Calculated properties

GGA-PBEsol run on RuW3O8 in Immm, #71 finished: calculated VBM–CBM gap = 0.0 eV
evGW0@r2SCAN run on Co4P4SeS3 in R3, #146 finished: calculated VBM–CBM gap = 1.8 eV
sX-LDA run on Cd3BiBr2Cl in Pm, #6 finished: calculated VBM–CBM gap = 0.3 eV
HSE run on SrCa2O3 in P-3m1, #164, under 6 GPa pressure finished: calculated VBM–CBM gap = 4.9 eV
SCAN+rVV10 run on CuAlSe2 in P-4m2, on the lattice of CuAlS2 finished: calculated VBM–CBM gap = 1.6 eV; vs experiment: unstrained CuAlSe2 (I-42d): band gap = 2.67 eV (295 K)
HSE12s run on In4GaN2Sb3 in R3m finished: calculated VBM–CBM gap = 0.0 eV
B3PW91 run on AgNaSn2Cl6 in R3, #146 finished: calculated VBM–CBM gap = 4.7 eV
HSE run on InAl2GaP4 in Pmm2, #25 finished: calculated VBM–CBM gap = 2.2 eV
HSE run on BaCd3Te4 in P4/mmm finished: calculated VBM–CBM gap = 0.0 eV
HSE run on Mg2Cd3Te5 in R3m finished: calculated VBM–CBM gap = 2.0 eV; vs experiment: Cd0.6Mg0.4Te (alloy, F-43m): band gap = 2.35 eV (film, 5 K)
HSEsol run on NbW in Cmme, #67 finished: calculated VBM–CBM gap = 0.0 eV
evGW0@r2SCAN run on TiSi2C3 in P3m1, #156, under 20 GPa pressure finished: calculated VBM–CBM gap = 1.7 eV
HSE run on ScP in P63/mmc, #194 finished: calculated VBM–CBM gap = 0.0 eV; vs experiment: ScP (Fm-3m): band gap = 1.1 eV
r2SCAN+D3(BJ)-ATM run on In3GaAl2N6 in P3m1, #156 finished: calculated VBM–CBM gap = 0.8 eV
SOGGA run on Na2Hf3ZrN6 in Cm, #8 finished: calculated VBM–CBM gap = 1.9 eV
GGA-PBEsol run on Fe2Co in Fd-3m finished: calculated VBM–CBM gap = 0.0 eV
SCAN run on MgZnSSe in R3m, #160, (10-10)-plane biaxial strain: -2.4% finished: calculated VBM–CBM gap = 2.4 eV
mBJ run on Li2ClI in I-42d, +3% biaxial strain in the (001) plane finished: calculated VBM–CBM gap = 6.3 eV
DFT-LDA run on NaCuC2 in P4/mmm, #123, +1% uniaxial deformation along [100] finished: calculated VBM–CBM gap = 1.0 eV
DD-RSH-CAM+SOC run on Ga3Al2P2As3 in R3m, #160 finished: calculated VBM–CBM gap = 1.8 eV
HSE06+D3(BJ) run on ZrO2 in R-3m, #166 finished: calculated VBM–CBM gap = 5.5 eV; vs experiment: ZrO2 (phase not stated): band gap = 5.8 eV
r²SCAN run on La2SbS in C2/m, #12 finished: calculated VBM–CBM gap = 0.0 eV
HSE06+D3(BJ) run on BiSbSTe2 in Cm, #8, +1% uniaxial deformation along [010] finished: calculated VBM–CBM gap = 0.7 eV
HSE run on AgInSeTe in I212121 finished: calculated VBM–CBM gap = 1.0 eV